DFT results

Calculations on BaCoO2 (barium cobalt oxide) [Cmme] (-1.5% (010) biaxial strain) with rigid-ion Morse (force field) yield a volume of 14.8 Å³ per atom. When unstrained BaCoO2 (P3121) is measured, the volume is 16.62 Å³/atom (diffraction).
With HISS, we obtain for Ni4BiSn2Sb (nickel bismuth tin antimonide) [I4/mmm] a volume of 17.9 Å³ per atom.
With r²SCAN, we obtain for Y2Co4SiGe [Amm2] (spins alternating (010) planes) a volume of 15.7 Å³ per atom.
Calculations on the Ag-Ni compound Ag8Ni [I4/mmm] (+1.5% (001) biaxial strain) with HSE yield a volume of 17.0 Å³ per atom.
With r²SCAN, we obtain for the Ag-Li compound Ag5Li3 [P4/mmm] a volume of 17.6 Å³ per atom.
With HSEsol+SOC, we obtain for TiNiGe4 (titanium nickel germanide) [F222] a volume of 15.1 Å³ per atom.
With GGA-PBEsol, we obtain for YSi2 (yttrium silicide) [Fm-3m] a volume of 23.0 Å³ per atom. In the lab, YSi2 (P6/mmm) shows a volume of 17.53 Å³/atom (diffraction).
Calculations on Sc2S3 (scandium sulfide) [Fddd] with GGA-PBEsol yield a volume of 20.6 Å³ per atom.
With EAM (force field), we obtain for the Ti-Ag compound Ti2Ag [Cmcm] (remark: doubtful: it relaxed to a cell whose proportions differ from the given one's by over 8%) a volume of 17.9 Å³ per atom.
Calculations on the Ca-Pd-Ag-Sn compound CaPdAgSn2 [F222] (F222 atomic arrangement) with GGA-PBEsol yield a volume of 23.1 Å³ per atom.
Calculations on Ga2AlB2As5 [P1] (Cm-type order, 42% pairs of dissimilar atoms) with r²SCAN yield a volume of 18.9 Å³ per atom.
Calculations on BaSrCo4P8 (barium strontium cobalt phosphide) [P4/mmm] with SOGGA yield a volume of 16.3 Å³ per atom.
Calculations on MnPdN2 (manganese palladium nitride) [I-42d] with r²SCAN yield a volume of 11.1 Å³ per atom.
With MS-B86bl, we obtain for CdHf2Mo [P4/mmm] a volume of 19.7 Å³ per atom.
With rMS-RPBEl, we obtain for Z-phase NbCrN (under uniaxial strain of +0.5% in the [110] direction) a volume of 11.1 Å³ per atom. As measured, unstrained NbCrN (P4/nmm) has a volume of 11.36 Å³/atom (diffraction).
Calculations on GeCN2 [P63/mmc] with GGA-PBEsol yield a volume of 13.2 Å³ per atom.
Calculations on Hf2SnSe4Te2 [C2/m] with r2SCAN+D3(BJ) yield a volume of 28.0 Å³ per atom.
Calculations on cubic spinel CoFe2O4 with rigid-ion Morse (force field) yield a volume of 10.3 Å³ per atom.
With rev-vdW-DF2, we obtain for Al6Se5S [P3m1] a volume of 24.5 Å³ per atom.
Calculations on C6H8N2O2 [P21/c] (at 4.5 GPa) with rVV10 yield a volume of 7.2 Å³ per atom. In experiments on C6H8N2O2 (P21/c) at ambient pressure, the volume is 9.31 Å³/atom (293 K, diffraction).
With GGA-PBEsol, we obtain for Sc8Si2N2Se3S [C2/m] a volume of 17.2 Å³ per atom.
Calculations on FeNi9Li2 [P4/mmm] with PET-OMat-S (machine-learned potential) yield a volume of 10.8 Å³ per atom.
With SevenNet-l3i5+D3(BJ) (machine-learned potential), we obtain for MgCdBe2Se4 [P3m1] a volume of 21.7 Å³ per atom.
Calculations on SrMnSb2 (strontium manganese antimonide) [P4/nmm] (+1.5% (001) biaxial strain) with GGA-PBEsol yield a volume of 26.7 Å³ per atom.
With GGA-PBEsol, we obtain for Tl2PbF2I4 [I4/mmm] a volume of 30.9 Å³ per atom.
With r²SCAN, we obtain for SnGe5Se5Te [P2/m] (1 GPa) a volume of 23.4 Å³ per atom.
Calculations on SiC2N4 [Pn-3m] with vdW-DF2 yield a volume of 21.4 Å³ per atom.
Calculations on MgAg2SnSe4 [I-42m] with GGA-PBEsol yield a volume of 26.8 Å³ per atom.
Calculations on InGa3N2As2 [Cm] (3 GPa) with GGA-PBEsol yield a volume of 17.0 Å³ per atom.
Calculations on the La-Ti-Nb-Bi compound La6TiNbBi10 [P-31m] with GGA-PBEsol yield a volume of 28.6 Å³ per atom.
With r²SCAN, we obtain for AuSb3O6 [P2/m] (5 GPa) a volume of 14.3 Å³ per atom.
Calculations on Mg4Bi2N (magnesium bismuth nitride) [I4/mmm] with TM yield a volume of 20.0 Å³ per atom.